First-principles data

At the HSE06 level, Au$_2$AgCsSe$_2$ in C2/m, no. 12 (+0.8% (001) biaxial strain) shows a calculated E$_g$ of 2.62 eV.
According to HISS+SOC, Pb$_4$CdS$_3$Se$_2$ in I4/mmm, no. 139 (keeping the MgPb$_4$S$_3$Se$_2$ lattice) has a calculated E$_g$ of 0.85 eV.
According to WC, CuPtZr$_4$ in I422, no. 97 (+2% (100) biaxial strain) has a calculated E$_g$ of 0.00 eV.
At the r²SCAN level, HfFeBC in P4/nmm (remark: not the ground state) shows a calculated E$_g$ of 0.00 eV.
According to GW (G0W0 from r2SCAN), MnLiRb$_2$H$_6$ in P-3m1, no. 164 has a calculated E$_g$ of 2.51 eV.
At the HSEsol level, Li2MgHgN2 in R3m shows a calculated E$_g$ of 0.44 eV.
At the HISS level, MoTiTa$_2$Si$_4$ in Pmm2, no. 25 shows a calculated E$_g$ of 0.00 eV.
As measured, Xe (solid, Fm-3m) has a band gap of 9.33 eV. According to rev-vdW-DF2, Xe in Fm-3m, no. 225 has a calculated E$_g$ of 6.01 eV.
At the HSE06 level, a sheet of HfZrTi2Se8 (+1% uniaxial strain in its plane, at right angles to a shortest lattice vector) shows a calculated E$_g$ of 0.64 eV.
At the PBEsol level, BaSiH$_6$ in Fm-3m, no. 225 shows a calculated E$_g$ of 2.02 eV.
According to PBEsol, WTiZr$_2$N$_4$ in C2/m, no. 12 has a calculated E$_g$ of 0.00 eV.
At the HSE06 level, NiBiNO in P4/nmm (at 3 GPa) shows a calculated E$_g$ of 0.00 eV.
According to HSE06, CaCsI$_3$ in Cmcm, no. 63 has a calculated E$_g$ of 4.62 eV.
At the PBEsol+DMFT level, CoOs$_4$Hf$_5$ in P4/mmm, no. 123 shows a calculated E$_g$ of 0.00 eV.
At the PBEsol level, Zn$_3$Mg$_3$S$_2$Se$_4$ in P3m1, no. 156 shows a calculated E$_g$ of 1.71 eV.
At the HSE06 level, SnZrAg$_2$Y$_2$S$_8$ in C2/m, no. 12 shows a calculated E$_g$ of 0.90 eV.
As measured, MgTe (phase not stated) at ambient pressure has a band gap of 3.49 eV. According to AM05, MgTe in P63/mmc (at 4 GPa) has a calculated E$_g$ of 0.64 eV.
At the DD-RSH-CAM level, Mg2SnSiAs4 in I-4 (-2% biaxial strain in the (100) plane) shows a calculated E$_g$ of 1.86 eV.
According to TASK, VNb$_3$Se$_{10}$ in Pm, no. 6 has a calculated E$_g$ of 0.00 eV.
According to HSE06, ordered La$_3$In$_{0.75}$Al$_{0.25}$ in P4/mmm, no. 123 has a calculated E$_g$ of 0.00 eV.
According to r²SCAN, Zn$_2$Cd$_2$MgO$_5$ in C222$_1$, no. 20 has a calculated E$_g$ of 0.92 eV.
At the LDA level, Cu$_3$Ni$_4$Co in Cmmm, no. 65 (keeping the CoNi$_4$Ag$_3$ lattice) shows a calculated E$_g$ of 0.00 eV.
At the CAM-B3LYP level, HfCrF$_6$ in I4/mmm, no. 139 shows a calculated E$_g$ of 7.12 eV.
When unstrained Na2FeC5N6H4O3 (Pnnm) is measured, the optical gap is 2.5 eV (single crystal, along c, 100 K, polarized absorption). According to DSH, Na$_2$FeC$_5$N$_6$H$_4$O$_3$ in Pnnm, no. 58 (-2% (001) biaxial strain) has a calculated E$_g$ of 6.06 eV.